## Cs3Au2Cl (Immm)
HSE06 hybrid DFT results
calculated smallest valence-to-conduction band gap at the same k-point: 3.173 eV

## KNa$_2$BiBr$_6$ (R3, #146), +1.6% biaxial strain in the (0001) plane, other dimensions held
MACE-MPA-0 (machine-learned potential) results
min. optical phonon freq. at Γ (imag. as negative): 38.89 cm-1

## K$_2$PtSb$_2$ (Cmcm, #63)
optPBE-vdW results
V/N: 33.2 Å³ per atom

## KAlSiO$_4$ (I$\bar{4}$, #82), +1.2% biaxial strain in the (110) plane
HISS results
calculated smallest valence-to-conduction band gap at the same k-point: 7.280 eV

## Hg$_2$GeSiSb$_4$ (I$\bar{4}$, #82)
MACE-MPA-0 (machine-learned potential) results
formation energy per atom: 0.12 eV/atom

## Li$_2$ReCl$_6$ (R$\bar{3}$, #148)
rVV10 results
c$_{44}$: 6.34 GPa
maximum site-projected spin moment: 2.012 μ_B
polycrystalline Poisson's ratio ν (Hill average): 0.269

## CsLi$_2$SbBr$_6$ (R$\bar{3}$, #148)
optB88-vdW results
polycrystalline shear modulus in the Voigt-Reuss-Hill approximation: 7.40 GPa
VRH-averaged elastic modulus E: 19.36 GPa
c$_{11}$: 31.78 GPa
c$_{12}$: 11.86 GPa
c$_{13}$: 9.66 GPa

## ScTi$_2$Ga$_4$ (I4/mmm, #139)
DFT-LDA results
remark: doubtful: it includes the strain energy of another functional's geometry
formation energy per atom: -0.59 eV/atom

## Cs2K2H3Br (Pmmm)
vdW-DF3-opt2 results
remark: doubtful: the cell and its end members may not have kept one structure
mixing enthalpy with respect to Pmmm Cs$_4$H$_3$Br and Pmmm K$_4$H$_3$Br: 39.61 meV per atom

## Mg2AuNi (P4/mmm)
DFT-LDA results
formation energy per atom: -0.37 eV/atom

## Fe$_6$SiGe$_2$ (P$\bar{6}$2m, #189)
GGA-PBEsol results
magnetic moment: 1.32 μB/atom

## Y$_2$InBiO$_7$ (Ama2, #40)
SevenNet-0 (machine-learned potential) results
formation energy per atom: -2.27 eV/atom

## Na4ZnAs2 (R-3m), -0.8% biaxial strain in the (0001) plane
HSE06 hybrid DFT results
V/N: 26.9 Å³ per atom

## BeMg$_2$Zn$_2$Te$_5$ (R3m, #160), -1.2% uniaxial strain along [1-100]
DSH results
calculated bandgap: 3.13 eV

## orthorhombic tridymite (SiO2) (C2221), +1% biaxial strain in the (100) plane
HISS results
calculated smallest valence-to-conduction band gap at the same k-point: 8.314 eV
measured: unstrained SiO2 (P42/mnm): optical gap 8.75 eV (single crystal, 290 K, optical absorption threshold)

## Cd$_2$Zn$_3$S$_2$Se$_3$ (Imm2, #44)
RS-DDH results
calculated smallest valence-to-conduction band gap at the same k-point: 2.098 eV

## Zn2Sn3O8 (C2/m)
GGA-PBEsol results
V/N: 12.4 Å³ per atom

## Ta$_3$IrGa$_5$ (P$\bar{6}$2m, #189)
r2SCAN meta-GGA results
V/N: 15.7 Å³ per atom

## Sc2SeS (R3m)
SCAN+rVV10 results
formation energy per atom: -1.92 eV/atom

## SrSn$_4$Se$_5$ (Immm, #71)
GGA-PBEsol results
remark: without LO-TO splitting
maximum zone-center phonon frequency (no LO-TO splitting): 181 cm-1

## Pd$_2$Cu$_2$InSn (I4mm, #107)
MACE-MPA-0 (machine-learned potential) results
V/N: 17.1 Å³ per atom

## Pd$_9$AlIn$_2$ (Immm, #71)
PET-MAD-S 1.6 (machine-learned potential) results
polycrystalline shear modulus in the Voigt-Reuss-Hill approximation: 48.50 GPa
VRH-averaged elastic modulus E: 130.7 GPa
maximum zone-centre vibrational frequency of the computational cell: 236.1 cm-1
mixing enthalpy with respect to I4/mmm Pd$_3$In and I4/mmm Pd$_3$Al: 1.369 meV per atom
polycrystalline Poisson's ratio ν (Hill average): 0.347
speed of sound (longitudinal, polycrystalline): 4.378 km s⁻¹

## MgCu$_2$SnTe$_4$ (I$\bar{4}$2m, #121)
r2SCAN meta-GGA results
remark: without LO-TO splitting
maximum zone-center phonon frequency (no LO-TO splitting): 268 cm-1

## La2InSi (P4/mmm), on the lattice of La2InGa
WC results
density of states within about 0.2 eV of the Fermi energy: 1.058 states/eV per atom

## WOF$_3$ (Cmcm, #63), +2.4% biaxial strain in the (100) plane, other dimensions held
HSE06 hybrid DFT results
density of states within about 0.2 eV of the Fermi energy: 0.433 states/eV per atom

## Ta$_3$In (P4/mmm, #123)
PET-OMAD-S (machine-learned potential) results
V/N: 18.4 Å³ per atom

## Li$_2$HgSiSe$_2$Te$_2$ (Fmm2, #42), +3.6% shear strain between [010] and [100]
DSH+SOC results
calculated bandgap: 1.61 eV

## Mg2ZnO3 (P3m1), at 3 GPa
GGA-PBEsol results
V/N: 11.6 Å³ per atom

## 2H-SiC (P63mc), +2.4% biaxial strain in the (11-20) plane
HSE06 hybrid DFT results
calculated bandgap: 3.14 eV
measured: unstrained SiC (2H, P63mc): band gap 3.35 eV (indirect)

## Pt6Al2B (Fm-3m)
PET-MAD-S 1.6 (machine-learned potential) results
speed of sound (longitudinal, polycrystalline): 4.128 km s⁻¹
polycrystalline shear wave velocity: 1.647 km s⁻¹
Debye temperature (elastic): 228.1 K

## ThSi2-type yttrium disilicide, -1.5% uniaxial strain along [100]
r2SCAN meta-GGA results
unit cell dimension c: 14.69 Å
density ρ: 4.191 g cm⁻³
average nearest-neighbor distance: 2.579 Å
min. Si–1NN distance: 2.344 Å
longest Si–neighbour distance in the first coordination sphere: 2.408 Å
mean lateral strain ε$_{lat}$: 0.703 %
measured: unstrained YSi2 (alpha-ThSi2 type, I41/amd): a = 4.04, c = 13.42 Å; unstrained YSi2 (tetragonal, I41/amd): density 4.39 g/cm³ (theoretical density)

## CaZn$_2$SeO$_6$ (R3, #146)
GAM results
remark: doubtful: it includes the strain energy of another functional's geometry
formation energy per atom: -1.16 eV/atom